First-principles data

* Mo2ReS6, sheet: DFT (PBEsol) formation energy -0.75 eV/atom
* HfZr2SnO8 in I-4: DFT (PBEsol) hole mass (harmonic mean over directions) 1.496 m_e
* Hg$_3$SeTe$_5$Zn$_3$ in P3m1, (0001) plane strained biaxially by +1.5%, remaining dimensions unchanged: r2SCAN meta-GGA (remark: doubtful: the gap is so narrow that the bands may be crossed or inverted) computed smallest direct gap 0.121 eV
* AlLa$_2$O$_6$Sc in I4/m, +2% axial strain in the [100] direction: DFT (PBEsol) lattice constant c 7.816 Å, density 6.181 g/cm³, mean distance to the nearest neighbour 2.030 Å, shortest distance from Al to its first shell of neighbours 1.873 Å, longest distance from Al to its first shell of neighbours 1.941 Å, mean transverse strain -0.470 %
* AuCsSe in Cmcm, +1.2% axial strain in the [100] direction: DFT (PBE) (remark: without LO-TO splitting) highest zone-center phonon 222 cm-1
* zincblende boron phosphide in F-43m, -1.2% isotropic strain within the (110) plane: DFT (PBEsol) (remark: without LO-TO splitting) highest zone-center phonon 834 cm-1 [measured: unstrained BP (zinc blende, F-43m): highest zone-centre phonon 794 cm⁻¹ (300 K, Raman scattering)]
* AsIn$_2$N in R3m, -2% isotropic strain within the (0001) plane: PET-OMat-S (machine-learned potential) (remark: without LO-TO splitting) highest zone-center phonon 451 cm-1
* Mo12Pt2AgAl in P2/m, No. 10, -3% biaxial strain in the (010) plane: SCAN density of states within about 0.4 eV of the Fermi level 0.714 states/eV per atom, energy relative to the unstrained cell 48.58 meV/atom, mean in-plane stress, positive in tension -18.64 GPa
* AgMo$_7$ in Im-3m: DFT (PBE) volume 15.9 Å³/atom
* VPtTe4 in P2/m, +2% biaxial strain in the (001) plane: vdW-DF-cx density of states within about 0.2 eV of the Fermi level 0.668 states/eV per atom, spin polarisation near the Fermi level 51.28 %, largest spin moment on one atom 1.627 μB
* BeZn3Te4 in Cc: DFT (PBE) density 5.396 g/cm³, mean distance to the nearest neighbour 2.561 Å, lattice constant a 14.80 Å, lattice constant b 8.549 Å, lattice constant c 7.382 Å, β of the conventional cell 109.4 °
* niobium mononitride in Fm-3m, at 9 GPa: AM05 volume 10.3 Å³/atom [measured: NbN (Fm-3m) at ambient pressure: volume 10.57 Å³/atom (diffraction)]
* C$_2$SiW in P3m1, P3m1 ordering, 38% unlike pairs: TPSS density of states within about 0.4 eV of the Fermi level 0.377 states/eV per atom
* Hg$_2$Te$_3$Zn in C2, +1% axial strain in the [100] direction: DFT (PBEsol) computed band gap 0.58 eV
* ordered Hf$_{0.25}$Zr$_{0.75}$O$_2$ in I-42m: DFT (PBEsol) energy relative to the P-4m2 order -0.145 meV/atom
* ordered Si$_{0.5}$Ge$_{0.5}$ in P3m1: GFN1-xTB (tight binding) shear modulus (Hill average) 38.50 GPa, Young's modulus (Hill average) 98.95 GPa, elastic constant C11 134.1 GPa, elastic constant C12 54.39 GPa, elastic constant C13 41.72 GPa
* AlTaS4 in Cmmm, -2% uniaxial strain along [100]: DFT (PBEsol) volume 19.1 Å³/atom
* lithium hydroxide in P4/nmm: MACE-MPA-0+D3(BJ) (machine-learned potential) formation energy -1.73 eV/atom [measured: formation enthalpy -487.23 kJ/mol, or -1.6833 eV/atom (298 K)]
* calcite-type zinc carbonate, at 15 GPa: optB88-vdW electron effective mass 0.76 m_e
* Au$_2$BaMn in P4/mmm, (110) plane strained biaxially by +1%, remaining dimensions unchanged: DFT (PBEsol) mean distance to the nearest neighbour 2.951 Å, shortest distance from Au to its first shell of neighbours 2.802 Å, longest distance from Au to its first shell of neighbours 2.823 Å
* palladium monosilicide in Pm-3m: PET-OMAD-S (machine-learned potential) formation energy -0.35 eV/atom [measured: PdSi (Pnma): formation enthalpy -57.8 kJ/mol]
* Cs$_2$I$_6$PbSn in P4/m: PET-OMat-S (machine-learned potential) (remark: without LO-TO splitting) highest zone-center phonon 107 cm-1
* Si$_4$Ta$_3$Zr in Pm: LAK formation energy -0.49 eV/atom
* BrHgPSr in Pmm2: r2SCAN meta-GGA volume 30.9 Å³/atom